DFT results

## ordered Mg0.5Cd0.5S (R3m, no. 160)
DFT (PBE) results
volume: 24.5 Å³/atom

## demicheleite-(Br) (BiSBr) (Pnma), +2.25% uniaxial strain along [010]
PBE+D3(BJ) results
volume: 26.9 Å³/atom
measured: unstrained BiSBr (Pnma): volume = 26.00 Å³/atom (diffraction)

## LaPt3B (P6/mmm, no. 191), (0001) in-plane biaxial strain of -1.6%
DFT (PBE) results
volume: 17.3 Å³/atom

## GeSi2O6 (C222, no. 21), uniaxial strain ε = -2.25% along [001]
PBE+D3(BJ) results
volume: 14.6 Å³/atom

## Ga4TeSeS2 (P3m1, no. 156), uniaxial strain ε = -1% along [1-100]
PBE+D3(BJ) results
volume: 24.2 Å³/atom

## ordered AlSe0.5S0.5 (P3m1, no. 156), at 4.5 GPa
PBE+D3(BJ) results
volume: 20.7 Å³/atom

## Sr2ZrTiO6 (P4/mmm)
r2SCAN meta-GGA results
volume: 13.1 Å³/atom

## Ni3Cu5 (Cm, no. 8), (001) in-plane biaxial strain of +0.75%
MACE-MPA-0 (machine-learned potential) results
volume: 11.6 Å³/atom

## ordered SnS0.2Te0.8 (I4/mmm, no. 139)
PET-OMAD-S (machine-learned potential) results
volume: 29.6 Å³/atom

## Li2RhGa (F-43m, no. 216)
optB88-vdW results
volume: 13.6 Å³/atom
measured: volume = 13.72 Å³/atom (diffraction)

## Y2InGaO6 (P-3m1, no. 164)
MACE-MPA-0 (machine-learned potential) results
volume: 14.5 Å³/atom

## Ta4Co6RhCu (Cm, no. 8), (100) in-plane biaxial strain of -1.6%
DFT (PBEsol) results
volume: 12.5 Å³/atom

## GdCo2SiC (Cmcm)
PBE+U results
volume: 13.3 Å³/atom

## Ga2AlPAs2 (P3m1, no. 156)
MACE-MPA-0 (machine-learned potential) results
volume: 22.6 Å³/atom

## Li3SbNi2O6 (C2/c, no. 15)
MACE-MPA-0 (machine-learned potential) results
volume: 10.0 Å³/atom
measured: Li3SbNi2O6 (C2/m): volume = 9.40 Å³/atom (298 K, diffraction)

## NbSSe (P3m1)
r2SCAN+rVV10 results
volume: 21.1 Å³/atom

## MgZnO2 (P3m1), +1% biaxial strain in the (11-20) plane
DFT-LDA results
volume: 11.6 Å³/atom

## Li3In2 (R-3m, no. 166)
optB88-vdW results
volume: 19.1 Å³/atom
measured: volume = 19.18 Å³/atom (diffraction)

## TiSiC2 (P3m1, no. 156), uniaxial strain ε = -0.8% along [11-20]
DFT (PBEsol) results
volume: 11.6 Å³/atom

## HfVO4 (P-42_1m, no. 113), ISPIN = 1
DFT (PBEsol) results
volume: 11.0 Å³/atom

## ScBSb2 (Amm2, no. 38)
DFT (PBEsol) results
volume: 20.6 Å³/atom

## ordered In0.5Al0.5P (P-4m2, no. 115), uniaxial strain ε = +1% along [001]
DFT (PBEsol) results
volume: 22.8 Å³/atom

## FePtNi6 (P4/mmm, no. 123)
EAM (force field) results
volume: 11.2 Å³/atom

## YHf2Zr (P-6m2, no. 187), at 1 GPa
LAK results
volume: 25.7 Å³/atom

## α-diplatinum silicide, uniaxial strain ε = +1.2% along [100]
DFT (PBEsol) results
volume: 15.3 Å³/atom
measured: unstrained Pt2Si (I4/mmm): volume = 15.49 Å³/atom (diffraction)

## Sr2ScNbO6 (I4/m)
DFT (PBEsol) results
volume: 12.9 Å³/atom

## YGe2 (P6/mmm, no. 191)
PET-OMat-S (machine-learned potential) results
volume: 21.9 Å³/atom

## delta-H3AlO3, (001) in-plane biaxial strain of -1%
DFT (PBE) results
volume: 6.7 Å³/atom
measured: unstrained H3AlO3 (P21/c): volume = 7.39 Å³/atom (diffraction)

## HTaO3 (R-3c, no. 167), at 4 GPa
DFT (PBE) results
volume: 9.0 Å³/atom

## TiTaNb2Co8 (R3m), +3% biaxial strain in the (0001) plane
r2SCAN meta-GGA results
volume: 12.7 Å³/atom

## Eu3GaO (Pm-3m, no. 221), uniaxial strain ε = +1.5% along [111]
DFT (PBE) results
volume: 24.5 Å³/atom

## BaSrHf2O6 (I-42m, no. 121), (110) in-plane biaxial strain of +2%
DFT (PBE) results
volume: 14.9 Å³/atom